First-principles data

NiSi (Pmmn); DFT (r2SCAN) (remark: without LO-TO splitting); top optical phonon: 422 cm⁻¹ [lab value: NiSi (Pnma): highest zone-centre phonon = 398 cm⁻¹ (film, Raman scattering at room temperature)]
rhombohedral Hf4TiC2N3 (R3m); DFT-PBEsol (remark: without LO-TO splitting); top optical phonon: 680 cm⁻¹
trigonal Zn4S3Te (P3m1); PET-MAD-S 1.6 (machine-learned potential) (remark: without LO-TO splitting); top optical phonon: 331 cm⁻¹
K2PdAs2 (Cmcm); DFT (r2SCAN) (remark: without LO-TO splitting); top optical phonon: 287 cm⁻¹
molybdenum(IV) selenide, two-dimensional crystal; DFT-PBE (remark: without LO-TO splitting); top optical phonon: 335 cm⁻¹
tetragonal PbSi2N4 (I-42d); GFN1-xTB (tight binding) (remark: without LO-TO splitting); top optical phonon: 826 cm⁻¹
rock-salt scandium mononitride (Fm-3m), +1% biaxial strain in the (111) plane; PET-MAD-S 1.6 (machine-learned potential) (remark: without LO-TO splitting); top optical phonon: 349 cm⁻¹ [lab value: ScN (Fm-3m): highest zone-centre phonon = 340.7 cm⁻¹ (film, spectroscopic ellipsometry)]
monoclinic Y3Sc2InN6 (Cm); PET-OMat-S (machine-learned potential) (remark: without LO-TO splitting); top optical phonon: 590 cm⁻¹
D022 tantalum trialuminide (I4/mmm); DFT-PBEsol (remark: without LO-TO splitting); top optical phonon: 361 cm⁻¹
trigonal AuBSe2 (P3m1); DFT (r2SCAN) (remark: without LO-TO splitting); top optical phonon: 766 cm⁻¹
Na3Bi (Fm-3m); DFT-PBEsol (remark: without LO-TO splitting); top optical phonon: 152 cm⁻¹
Ba3SnTi2O9 (Cmm2); SevenNet-0+D3(BJ) (machine-learned potential) (remark: without LO-TO splitting); top optical phonon: 712 cm⁻¹
NaBiTi2O6 (R3); DFT-PBEsol (remark: without LO-TO splitting); top optical phonon: 798 cm⁻¹
monoclinic ZnN2H4Se (P21), on the lattice of ZnN2H4Te; DFT-PBEsol (remark: without LO-TO splitting); top optical phonon: 3357 cm⁻¹
ferrous selenide, two-dimensional crystal, -2% uniaxial strain along a shortest lattice vector; MACE-MPA-0 (machine-learned potential) (remark: without LO-TO splitting); top optical phonon: 281 cm⁻¹
monoclinic ScB4Al3N8 (Pm); PET-OMAD-S+D3(BJ) (machine-learned potential) (remark: without LO-TO splitting); top optical phonon: 1333 cm⁻¹
monoclinic HfTiSe4 (Pc); PET-MAD-S 1.6 (machine-learned potential) (remark: without LO-TO splitting); top optical phonon: 260 cm⁻¹
Pd4SiGe3 (Pm); PET-OMat-S (machine-learned potential) (remark: without LO-TO splitting); top optical phonon: 321 cm⁻¹
trigonal TiTa2V5C4 (P3m1); SevenNet-l3i5 (machine-learned potential) (remark: without LO-TO splitting); top optical phonon: 620 cm⁻¹
Ga2SbBi (R3m), on the lattice of Al2SbBi; MACE-MPA-0 (machine-learned potential) (remark: without LO-TO splitting); top optical phonon: 188 cm⁻¹
CdCrF4 (I4/mcm); PET-OMat-S (machine-learned potential) (remark: without LO-TO splitting); top optical phonon: 446 cm⁻¹
CuPt-ordered InGaSb2 (R3m), at 2 GPa; DFT-PBEsol (remark: without LO-TO splitting); top optical phonon: 216 cm⁻¹
rorisite (CaFCl); DFT-PBE (remark: without LO-TO splitting); top optical phonon: 329 cm⁻¹
cubic TbAg2Ga (Fm-3m); PET-OMat-S (machine-learned potential) (remark: without LO-TO splitting); top optical phonon: 133 cm⁻¹